| compound | space group | system | theory | remark | result | lab value |
|---|---|---|---|---|---|---|
| Nb5MoC3P3 | P3m1 | - | PET-MAD-S 1.6 (machine-learned potential) | - | elastic stiffness coefficient c44 117.8 GPa; Hill-averaged Poisson ratio 0.294; longitudinal sound speed in the polycrystalline material 7.269 km/s; vt (polycrystal) 3.925 km/s; Debye temperature from elastic constants 548.7 K | - |
| ordered WS₀.₇₅Se₁.₂₅ | P3m1 | P3m1 ordered phase, 15% dissimilar pairs | PBE | doubtful: it includes the strain energy of another functional's geometry | energy per atom referenced to the P3m1-ordered phase with 30% unlike pairs 1.801 meV atom⁻¹ | - |
| PtVSi | P6̄2m | - | PET-OMat-S (machine-learned potential) | not the ground state; without LO-TO splitting | top zone-centre optical mode 411 cm⁻¹ | - |
| SnTiSr₂O₆ | I4/m | - | optB88-vdW | - | conduction-band effective mass 0.52 m_0 | - |
| La2ScAlO6 | C2/m | - | SevenNet-0 (machine-learned potential) | - | formation energy -3.44 eV/atom | - |
| WMoCo6 | P-6m2 | -2% uniaxial strain along [11-20] | PBE | - | density of states N(E) averaged over approximately EF ± 0.2 eV 0.736 states/eV per atom; spin polarization around the Fermi energy -11.31 %; maximum spin magnetic moment on a single atom 0.388 μB; total energy per atom referenced to zero strain 6.096 meV atom⁻¹; uniaxial stress σ (positive in tension) -8.336 GPa | - |
| Pd₃Ti₃GeSi₂ | P6̄2m | - | PBE | - | density of states N(E) averaged over approximately EF ± 0.2 eV 0.543 states/eV per atom | - |
| Si₄C | C2/m | P = 6 GPa | PBEsol | - | cell volume per atom 15.3 Å^3/atom | - |
| ordered Hg₀.₈Zn₀.₂S | R3m | - | PBEsol | - | formation energy -0.28 eV/atom | - |
| SnPbSSe | R3m | - | PBE | - | lattice constant a 4.265 angstrom; cell length c 21.00 angstrom; mass per unit volume 6.579 g/cc; mean nearest-neighbour (NN) spacing 2.957 angstrom; smallest first-neighbour distance of sulfur 2.944 angstrom; longest center-to-vertex distance in the S coordination polyhedron 3.016 angstrom | - |
| Ti₆Nb₂Si₇Ge | Pmmm | P = 6 GPa | PET-MAD-S 1.6 (machine-learned potential) | - | cell volume per atom 14.3 Å^3/atom | - |
| LiInSeTe | I212121 | +1.5% biaxial strain in the (001) plane | GLLB-SC | - | theoretical energy band gap 2.62 eV | - |
| rock-salt ScS | - | - | r2SCAN | - | formation energy -2.11 eV/atom | formation enthalpy = -413 kJ/mol (NaCl type, 298 K) |
| Ru2Rh3Co3 | P3m1 | +3% biaxial strain in the (0001) plane | r2SCAN | - | total magnetic moment per atom 1.00 Bohr magnetons per atom | - |
| Al₂AgTi | P4/mmm | P = 4.5 GPa | PBE | - | minimum optical phonon frequency ω_min at the Γ point (imaginary modes negative) 154.2 cm⁻¹ | - |
| Pb₂P₂O₇ | P2₁/c | biaxial ε∥ = +3%, (001) plane | PBEsol | - | cell volume per atom 16.4 Å^3/atom | unstrained Pb2P2O7 (P-1): volume = 13.86 Å³/atom (diffraction) |
| wurtzite GaAs | P63mc | - | rSCAN | - | theoretical energy band gap 0.89 eV | GaAs (phase not stated): band gap = 1.42 eV (298 K, direct, high purity) |
| PtNiAl3 | P3m1 | - | MACE-MPA-0 (machine-learned potential) | - | compression modulus 147 GPa | - |
| HfWVC3 | P-3m1 | P-3m1 order with 33% unlike pairs | PET-OMat-S (machine-learned potential) | - | Voigt–Reuss–Hill shear modulus 177.8 GPa; VRH Young's modulus 442.3 GPa; highest zone-center phonon frequency of the computed cell 700.4 cm⁻¹; E − E(P3m1 ordering) 5.278 meV atom⁻¹ | - |
| TaVO5 | P21/m | +2.4% biaxial strain in the (001) plane | PBE+D3(BJ) | doubtful | conduction-band effective mass 1.87 m_0 | - |
| AlGaIn₂O₆ | P6̄m2 | - | PBEsol | - | harmonic average of the effective mass of holes over crystal directions 1.808 m_0 | - |
| ordered Ge₂.₅Si₀.₅N₄ | I4̄ | - | HSE06@PBE | - | theoretical energy band gap 3.41 eV | - |
| WMoSe4 | P-6m2 | -1.5% uniaxial strain along [0001] | GFN1-xTB (tight binding) | - | total energy per atom referenced to zero strain 1.133 meV atom⁻¹; uniaxial stress σ (positive in tension) -1.306 GPa | - |
| Bi2InGaO6 | P-6m2 | - | PBE | - | low-frequency dielectric constant 57.7 | - |
| InS | - | sheet, on the lattice of InSe | r²SCAN+D4 | - | IP 6.37 eV | - |
| BeLa | Pm3̄m | - | LDA | without LO-TO splitting | top zone-centre optical mode 313 cm⁻¹ | - |
| MoReN₂O₂ | Pc | - | r2SCAN | - | theoretical energy band gap 0.00 eV | - |
| ordered Cd₀.₂₅Zn₀.₇₅O | P3m1 | - | LDA | - | cell volume per atom 12.4 Å^3/atom | - |
| SnSi3CGe3 | Pm | +1% biaxial strain in the (001) plane | GFN1-xTB (tight binding) | - | cell volume per atom 20.4 Å^3/atom | - |
| Ni₃Co₄Mo | P4̄m2 | - | SCAN | doubtful: it includes the strain energy of another functional's geometry | formation energy 0.03 eV/atom | - |
| rock-salt RbBr | Fm3̄m | - | PBEsol | - | harmonic average of the effective mass of holes over crystal directions 1.290 m_0 | - |
| SnTiNi₄O₈ | F4̄3m | - | LDA | not the ground state; doubtful: it includes the strain energy of another functional's geometry | formation energy -1.66 eV/atom | - |